First-principles data

GW (G0W0@r2SCAN) predicts that KTaO3 (R-3) (start: r²SCAN) has a calculated VBM–CBM gap of 7.0 eV. Experiment gives KTaO3 (Pm-3m) a band gap of 3.5 eV (powder, diffuse reflectance).
HSE06 gives α-alumina (R-3c, rhombohedral) a calculated VBM–CBM gap of 8.1 eV. In experiments on it, the band gap is 9.0 eV.
HSE06 gives pyrochlore-type tungsten trioxide a calculated VBM–CBM gap of 3.9 eV. In experiments on WO3 (P21/c), the band gap is 2.7 eV (n-type).
HSE06 gives ordered Mg1.4Zn1.6InNS3 (Pmc2_1, orthorhombic) a calculated VBM–CBM gap of 1.4 eV.
r2SCAN predicts that MgS2 (Pa-3, cubic) has a calculated VBM–CBM gap of 2.8 eV.
r2SCAN predicts that AlBiGe6O16 (Pmmn, orthorhombic) has a calculated VBM–CBM gap of 1.2 eV.
r2SCAN+rVV10 gives Al2Si8C9O (P3m1, trigonal) a calculated VBM–CBM gap of 0.0 eV.
r2SCAN gives Li3Zn2Be8B3O16 (P-4) a calculated VBM–CBM gap of 6.1 eV.
r2SCAN gives Sc3ZrO (Pm-3m) (no spin) a calculated VBM–CBM gap of 0.0 eV.
GW (G0W0@r2SCAN) gives SiN2 (Pa-3) a calculated VBM–CBM gap of 7.3 eV.
DD-r2SCANH with spin-orbit coupling gives PbHfO4 (P2/c) a calculated VBM–CBM gap of 3.7 eV.
HSE06 predicts that Cd9O2S7 (P-4m2) has a calculated VBM–CBM gap of 0.9 eV.
HSE06 predicts that Ge2Si2O7 (C2/c, monoclinic) has a calculated VBM–CBM gap of 6.0 eV.
DD-RSH-CAM with spin-orbit coupling predicts that TiGaZnN3 (Cc, monoclinic) has a calculated VBM–CBM gap of 4.3 eV.
PBEsol predicts that Al8CuZr2 (P4/mmm, tetragonal) has a calculated VBM–CBM gap of 0.0 eV.
r2SCAN gives InPd5Te2 (I4/mmm, tetragonal) a calculated VBM–CBM gap of 0.0 eV.
G0W0 with spin-orbit coupling gives Pb4ZrTi3O12 (I4mm) a calculated VBM–CBM gap of 3.4 eV.
r2SCAN+rVV10 predicts that Tl7Ca2Cd12Te9F17 (P-4m2) has a calculated VBM–CBM gap of 1.5 eV.
HSE06 gives zinc-blende ZnS (F-43m) a calculated VBM–CBM gap of 3.4 eV. Experiment gives it a band gap of 3.84 eV (β, zincblende).
r2SCAN gives KNaTiMn2As2O2 (I4mm) a calculated VBM–CBM gap of 0.1 eV.
HSE06 gives In2MgF4 (P4_2/mbc, tetragonal) a calculated VBM–CBM gap of 2.2 eV.
HSE06 predicts that cadmium germanium nitride (CdGeN2) (Pna2_1, orthorhombic) has a calculated VBM–CBM gap of 2.3 eV.
r2SCAN predicts that SnPa2O2 (I4/mmm, tetragonal) has a calculated VBM–CBM gap of 0.0 eV.
HSE06 predicts that Ta4CuNa3O12 (P4_2/nmc, tetragonal) has a calculated VBM–CBM gap of 1.2 eV.
r2SCAN predicts that AlFe10Mn4B4 (P-4m2, tetragonal) has a calculated VBM–CBM gap of 0.0 eV.
r2SCAN gives ReW9 (R-3m, rhombohedral) a calculated VBM–CBM gap of 0.0 eV.
r2SCAN predicts that Al2Co7Fe11 (P4/mmm, tetragonal) has a calculated VBM–CBM gap of 0.0 eV.
r2SCAN gives Fe2LaRaO5 (Pbam, orthorhombic) a calculated VBM–CBM gap of 0.4 eV.
HSE06 gives orthorhombic calcium hafnate (Pnma, orthorhombic) a calculated VBM–CBM gap of 6.2 eV.
TASK predicts that rhombohedral barium cyanamide has a calculated VBM–CBM gap of 4.6 eV.
r2SCAN predicts that Mo2LuSiC (Cmcm, orthorhombic) has a calculated VBM–CBM gap of 0.0 eV.
PBEsol predicts that Hf4In3O12 (R3, rhombohedral) has a calculated VBM–CBM gap of 0.0 eV.